Simulation summary

Cd4ZnTe5 (R3m, No. 160) by HSE06 -> calculated band gap 1.57 eV [experimental value: Cd4ZnTe5 (alloy, F-43m): band gap 1.57 eV (300 K, optical transmission cut-on)]
Ge2As2Se5 (P-3m1, No. 164), start: r²SCAN by GW (G0W0 from r2SCAN) -> calculated band gap 0.63 eV
RbYZnS3 (Cmcm, No. 63) by G0W0 with spin-orbit coupling -> calculated band gap 4.42 eV
PZO (Pbam, No. 55) by DD-r2SCANH with spin-orbit coupling -> calculated band gap 4.09 eV
In15RhTe8S16 (Cm, No. 8), nonmagnetic calculation by HSEsol -> calculated band gap 1.57 eV
TbMg4O(BO3)3 (Cm) by HSE06 (remark: 4f levels left out) -> calculated band gap 5.89 eV
LiBiSi2O6 (C2/c, No. 15) by DD-r2SCANH with spin-orbit coupling -> calculated band gap 5.97 eV
SrZrP2 (R-3m, No. 166) by HSE06 -> calculated band gap 0.00 eV
Ba2BiInSe5 (Cmc21, No. 36) by HSE06 -> calculated band gap 1.79 eV [experimental value: optical gap 1.4 eV (powder, 298 K, diffuse reflectance)]
Cu2BeSnTe4 (I-4, No. 82) by HSE06+D3 -> calculated band gap 0.91 eV
MgCN2 (R-3m) by HSE06 -> calculated band gap 5.15 eV
Ag2ZnSiTe4 (I-4, No. 82) by HSE06 -> calculated band gap 1.53 eV
In3AsSe6 (P-1, No. 2) by HSE06 -> calculated band gap 1.41 eV
BaSrZr2O6 (Cmmm, No. 65) by HSE06 -> calculated band gap 4.69 eV
Ba2NbN3 (C2/c) by HSE06 -> calculated band gap 2.91 eV
YInS3 (Pnma) by HSE06 -> calculated band gap 1.95 eV
Rh16HfW7O48 (Fmmm, No. 69) by HSE06 -> calculated band gap 0.13 eV
Au2GeSe2S (Cmc21, No. 36) by HSE06 -> calculated band gap 0.35 eV
Ba9Ge4O (I4/m, No. 87) by r2SCAN+rVV10 -> calculated band gap 0.32 eV
ZnIn2PbP4 (I-42m) by QSGW -> calculated band gap 0.94 eV
In17RhSe27 (P1, No. 1) by HSE06 -> calculated band gap 1.26 eV
Cd31MoSe32 (Pm-3m) by HSE06 -> calculated band gap 0.00 eV
YSiI (P-3m1, No. 164) by r2SCAN+rVV10 -> calculated band gap 0.00 eV
Sr4PtO6 (R-3c, No. 167) by HSE06 -> calculated band gap 3.96 eV